According to PBEsol, Heusler MnRu2Sb has a net magnetization of 1.00 μB per atom.

According to PBEsol, the (010) surface of FeB4 [Pnnm] (5.3 Å film) has a net magnetization of 0.09 μB per atom.

According to optPBE-vdW, NaCl-type AsNp has a net magnetization of 1.95 μB per atom.

At the LDA level, Br6Li2MnTl (100) [P-1] (5.2 Å thin film) shows a net magnetization of 0.40 μB per atom.

According to PBEsol+U, a slab model of the (010) surface of Co3O6Rb (about 13 Å thick, orientation given in the ordered crystal's axes, with iridium in place of the outermost cobalt) has a net magnetization of 0.60 μB per atom.

According to PBEsol, the (100) surface of SmCu2Sn2 [P4/nmm] (4.4 Å film) has a net magnetization of 1.16 μB per atom.

Experiment gives CoGeMn (Pnma) a saturation moment per atom of 1.387 μB (polycrystal, 5 K, SQUID magnetometry). At the HSEsol level, orthorhombic CoGeMn shows a net magnetization of 1.42 μB per atom.

According to r²SCAN, a slab model of the (11-20) surface of IrNiSrZn (thickness ≈ 8 Å, Ru substituted for the outermost Ir) has a net magnetization of 0.29 μB per atom.

According to vdW-DF-cx, Fe3Ga2 (11-20) [R-3m] (6.1 Å thin film) has a net magnetization of 1.37 μB per atom.

At the r²SCAN level, the (100) surface of SrMnGe [P4/nmm] (9.9 Å film) shows a net magnetization of 0.94 μB per atom.

According to r2SCAN+rVV10, a sheet of MnGeCl4 [C2/m] (1 layer) has a net magnetization of 0.83 μB per atom.

According to PBEsol, AgCo2Ir (11-20) [R-3m] (4.0 Å thin film) has a net magnetization of 0.86 μB per atom.

According to r2SCAN+D3(BJ), a sheet of VPdTe4 [Cm] (1 layer) has a net magnetization of 0.19 μB per atom.

At the HSE06 level, Co4CuGa5 [P4/mmm] shows a net magnetization of 0.35 μB per atom.

According to HSE06, AlNi5 (10-10) [P-62m] (14.9 Å thin film) has a net magnetization of 0.56 μB per atom.

According to HSEsol, a free-standing 2D crystal of S8VZr3 [R-3m] (2-layer) has a net magnetization of 0.08 μB per atom.

At the PBEsol level, FeO6Sr2Ta (010) [P2_1/c] (5.6 Å thin film) (remark: not the ground state) shows a net magnetization of 0.50 μB per atom.

At the WC level, Sc6CoNiIn4 [I4/mmm] (remark: doubtful: a missing or small moment may come from starting with too little spin, or none) shows a net magnetization of 0.00 μB per atom.

At the r²SCAN level, Al3CuFe2 (110) [P4/mmm] (6.1 Å thin film) shows a net magnetization of 0.77 μB per atom.

According to r²SCAN, the (100) surface of Co2Pt2Ni3 [C2/m] (4.0 Å film) has a net magnetization of 1.10 μB per atom.

At the HSE12s level, a slab model of the (10-10) surface of Co5Fe6Ni (~10 Å thick ({211} of the parent cubic lattice), outermost Fe replaced by Ru) (remark: doubtful: the cells may differ in a second way, such as a distortion that only some of them made, so their differences needn't come from the stated change) shows a net magnetization of 2.37 μB per atom.

According to r²SCAN, CoGePt (11-20) [P3m1] (4.0 Å thin film) has a net magnetization of 0.70 μB per atom.

According to BEEF-vdW, Fe2Si (101) [P4/mmm] (10.5 Å thin film) has a net magnetization of 0.90 μB per atom.

At the HSE03 level, a slab model of the (10-10) surface of As2MnSc6 (about 12 Å thick, orientation given in the ordered crystal's axes, with titanium in place of the outermost scandium) shows a net magnetization of 0.03 μB per atom.